## RhPt₂ (Immm, #71)
r2SCAN results
plasma energy ħω_p: 7.17 eV
rms electron group velocity at E_F: 5.12 ×10⁵ m/s
ρλ: 5.73 ×10⁻¹⁶ Ω m²
minimum plasma frequency: 6.95 eV
plasma frequency along the direction where it is highest: 7.52 eV
best-axis ρλ: 5.11 ×10⁻¹⁶ Ω m²

## LaCo2PaO6 (R-3)
r²SCAN+U results
DOS effective mass m_d* of the conduction band: 6.4 m_e
effective DOS N_c (T = 300 K): 4.1e+20 per cm³
energy offset of the next same-spin conduction band: 0.11 eV
m_h*: 7.1 m_e
m_dh*: 12 m_e
effective density of states for holes at room temperature: 9.9e+20 per cm³

## pyrite-type zinc difluoride
r2SCAN results
volume: 10.5 Å³ per atom
experiment: ZnF2 (P42/mnm): volume 11.55 Å³/atom (diffraction)

## dicalcium nitride (P3̄m1, #164)
r²SCAN+rVV10 results
unscreened free-electron (Drude) plasma energy: 2.87 eV
lowest bare plasma energy over all polarisations: 0.93 eV
lowest plasmon energy: 1.50 eV
interband absorption edge: 2.02 eV
above-plasmon transparency window width: 0.53 eV
percentage of solar radiation absorbed by an opaque slab: 66 %
experiment: Ca2N (R-3m): plasma energy 2.78 eV (Drude-Lorentz fit to reflectivity)

## Fe₃N₂ (Pbcm, #57)
r2SCAN results
mean atoms-in-molecules (AIM) charge on Fe: 1.01 e
mean atoms-in-molecules (AIM) charge on N: -1.52 e

## Ba2ZnS2F2 (P-4m2)
r2SCAN results
electron eff. mass (ab plane): 0.31 m_e
electron effective mass along c: 0.87 m_e

## Ta2Se3S6 (P-1)
r²SCAN+rVV10 shifted to the HSE06 gap results
RI at 589 nm (vibration direction 19° from b): 3.12
refractive index n for 589 nm light polarised at 34° to the c axis: 3.87
refractive index at 589 nm in a direction 30° from the a axis: 4.29

## MgMoPt2 (P4/mmm)
r2SCAN results
plasma energy ħω_p: 5.85 eV
rms electron group velocity at E_F: 6.31 ×10⁵ m/s
ρλ: 10.2 ×10⁻¹⁶ Ω m²
minimum plasma frequency: 4.93 eV
plasma frequency along the direction where it is highest: 6.27 eV
best-axis ρλ: 9.35 ×10⁻¹⁶ Ω m²